First-principles data

Compound, Space group, Method, Result, experimental value
Sn4(CO3)I6·H2O, P2_1/m, DFT-HSE06, calculated Eg^dir 2.81 eV, -
AgCdInS3, Cm, DFT-HSE06, calculated Eg^dir 1.26 eV, -
HgZnO2, R-3m, DFT-HSE06, calculated Eg^dir 2.32 eV; calculated band gap with SOC 2.29 eV, -
Cu3VSe2S2, Cmm2, DFT-HSE06, calculated Eg^dir 2.16 eV; calculated band gap with SOC 1.77 eV, -
Sr(NO3)2, Pa-3, DFT-HSE06, calculated Eg^dir 5.88 eV; calculated band gap with SOC 5.88 eV, -
BN, Fmm2, DFT-HSE06, calculated Eg^dir 5.92 eV, "BN (hexagonal (layered), P63/mmc): smallest direct gap 6.42 eV (film, 300 K, photocurrent excitation spectroscopy)"
anticotunnite Li2O, -, DFT-HSE06, calculated Eg^dir 7.49 eV, -
Mg2TeO5, C2/c, DFT-HSE06, calculated Eg^dir 4.64 eV; calculated band gap with SOC 4.48 eV, -
Pb2ZrTiO6, P4mm, DFT-HSE06, calculated Eg^dir 3.97 eV; calculated band gap with SOC 3.19 eV; mass density 7.81 g/cm3; E_hull (compound itself excluded from the hull) 29 meV atom⁻¹, -
Hg5Br2, C2/c, DFT-HSE06, calculated Eg^dir 0.98 eV; calculated band gap with SOC 1.07 eV, -
Ag2HgGeTe4, I-4, r²SCANh, calculated Eg^dir 0.60 eV; mass density 6.45 g/cm3; E_hull (compound itself excluded from the hull) -13 meV atom⁻¹, -
MgB2C2, Pnnm, DFT-HSE06, calculated Eg^dir 2.61 eV, -